Computed values

Calculations on Cu2Ge4Sb5As (Cm) with r²SCAN yield a theoretical bandgap energy of 0.00 eV.
In the lab, unstrained ZnS (zinc blende, F-43m) shows a band gap of 3.68 eV (direct, bulk). Calculations on zincblende ZnS (F-43m) (under biaxial strain of -2% in the (110) plane) with AM05 yield a theoretical bandgap energy of 2.14 eV.
Calculations on VAu5 (Amm2) with HSE yield a theoretical bandgap energy of 0.00 eV.
Calculations on Na6AgAuO2 (P-6m2) with HSE yield a theoretical bandgap energy of 1.42 eV.
Calculations on VReAs (P4/nmm) with HSEsol yield a theoretical bandgap energy of 0.00 eV.
With optB88-vdW, we obtain for SrGaN (P4/nmm) (-3% [100] uniaxial strain, lateral dimensions fixed) a theoretical bandgap energy of 0.00 eV.
Calculations on CrNi (P4/mmm) with PBEsol+DMFT yield a theoretical bandgap energy of 0.00 eV.
Experiment gives MgTe (phase not stated) a band gap of 3.49 eV. With HSE06+D3, we obtain for MgTe (R-3m) a theoretical bandgap energy of 2.86 eV.
In experiments on BaHfN2 (P4/nmm), the band gap is 2.17 eV (polycrystal, optical absorption edge). Calculations on BaHfN2 (P4/nmm) with HSE (remark: doubtful: the pseudopotential, basis or grid may have caused an error) yield a theoretical bandgap energy of 1.99 eV.
With TASK, we obtain for KS (P-6m2) a theoretical bandgap energy of 2.49 eV.
With GGA-PBEsol, we obtain for Na2LaYTe4 (P2/m) a theoretical bandgap energy of 1.22 eV.
With HSE, we obtain for Nb3V2Ge (Cmmm) a theoretical bandgap energy of 0.00 eV.